formula & space group & system & theory & remark & electrical resistivity at 300 K [μΩ-cm] & expt. \\
\hline
ScLaSi2 & Amm2 & - & r²SCAN & - & 54.4 & - \\
cubic tungsten phosphide W$_3$P & Pm$\bar{3}$n & - & GGA-PBEsol & doubtful & 53.0 & - \\
hexagonal LaPtZn intermetallic & P$\bar{6}$m2 & - & GGA-PBEsol & - & 32.5 & - \\
tetragonal Hf$_2$Sn intermetallic & I4/mcm & at the lattice parameters of Hf$_2$Ge & GGA-PBEsol & - & 19.1 & - \\
orthorhombic tantalum niobium nitride TaNb$_4$N$_5$ & Amm2 & at the lattice parameters of TaW$_4$N$_5$ & GGA-PBEsol & doubtful & 29.7 & - \\
MoP2 & Cmc21 & +6.75% shear strain between [001] and [010] & r²SCAN & doubtful & 38.9 & unstrained MoP2 (orthorhombic Cmc21): resistivity = 25.78 μΩ cm (single crystal, 300 K, four-probe resistivity) \\
hexagonal Ge1 N1 Zr2 & P6$_3$/mmc & - & r²SCAN & - & 24.8 & - \\
Sc2ZnAl3 & P63/mmc & - & GGA-PBEsol & - & 31.6 & - \\